First-principles data

Task: estimate the PBE+D3(BJ) result for As2Te3 (space group C2/m).
Answer: mean spacing of the layers 6.990 Å

Task: estimate the r²SCAN+rVV10 result for Ag_Hg (site 1 of 2) in ordered Cd0.2Hg0.8Te (space group F222) (on 1 of 12 sublattice sites) (remark: doubtful: it includes the strain energy of another functional's geometry).
Answer: substitution energy 0.57 eV

Experiment gives bulk Sn3N4 (Fd-3m) a band gap of 1.6 eV (powder, soft X-ray absorption and emission spectroscopy).
Q: What does HSE06@PBE give for a (0001)-oriented beta-tin nitride surface (space group P63/m) (3.4 Å thick)?
A: The calculated band gap is 2.24 eV.

Q: What does DFT-r2SCAN give for a (11-20)-oriented Pb4C3Ge surface (space group P3m1) (9.8 Å thick)?
A: The surface energy is 0.64 J/m².

Task: estimate the DFT-PBEsol result for N_O (site 1 of 4) in ordered Ge0.5Si0.5O2 (space group P21) (on 1 of 16 sublattice sites).
Answer: substitution energy 5.00 eV

Q: What does DFT-PBE give for Ga_Si (site 4 of 6) in ordered Sn0.25Ge0.375Si0.375 (space group P1) (on 1 of 12 sublattice sites) (remark: doubtful: it includes the strain energy of another functional's geometry)?
A: The substitution energy is -0.14 eV.

Task: estimate the r²SCAN+D3(BJ)-ATM+SOC result for a (11-20)-oriented AgGaNBr surface (space group R3m) (10.0 Å thick).
Answer: ionization energy 6.43 eV

Task: estimate the PBE+D3(BJ) result for a two-dimensional (2D) nanosheet of tantalum iridium telluride (space group Pmn21) (1L).
Answer: work function 4.35 eV